Simulation summary

1. CaZnPb in P6_3/mmc, (10-12)-oriented surface: r2SCAN meta-GGA work function 3.42 eV
2. Ca7PbMo8O32 in I-4: r2SCAN meta-GGA density 4.63 g/cm³, energy above competing phases 4 meV/atom, cohesive energy 5.85 eV/atom
3. BaGa2Se4 in Cccm: a calculation of Ce³⁺'s light (r²SCAN+U ΔSCF and a learned potential's force constants) width of each of Ce³⁺'s two emission bands at 300 K 129 meV
4. Ruddlesden-Popper Ba2RuO4: r2SCAN meta-GGA density 6.81 g/cm³, energy above competing phases -8 meV/atom, cohesive energy 5.40 eV/atom, states at Fermi level 0.29 per eV per atom
5. lanthanum(III) molybdate in C2/c: HSE06 hybrid DFT calculated least direct gap 5.10 eV; vs experiment: band gap = 3.6 eV (crystalline La2Mo3O12 with isolated MoO4 tetrahedra, powder, diffuse reflectance)
6. Th3AsTe3 in P2_1/m: r²SCAN+rVV10 density 8.25 g/cm³, energy above competing phases 43 meV/atom, cohesive energy 5.66 eV/atom, states at Fermi level 0.59 per eV per atom
7. RuAl4 in P-42_1c: r2SCAN meta-GGA net moment 0.00 μB/atom
8. magnesium thioaluminate in Fd-3m: r2SCAN meta-GGA binding energy of a hydrogen-like donor 65.8 meV, orbital radius of a hydrogen-like donor 11.0 Å, static permittivity that screens a point charge 9.9
9. Pd4S in P-421c: r2SCAN meta-GGA (remark: +0.92 eV and +1.42 eV on other faces) adsorption energy of O by r2SCAN 1.05 eV
10. SrCuF4 in I4/mcm: r2SCAN meta-GGA volume 14.1 Å³/atom; vs experiment: volume = 14.16 Å³/atom (diffraction)
11. PrMg8Zn4 in I4/mmm, (001)-oriented surface: r2SCAN meta-GGA surface energy 0.98 J/m2
12. KLi3Al4Se6 in C2/m, (131) surface: r²SCAN+rVV10 surface energy 0.52 J/m2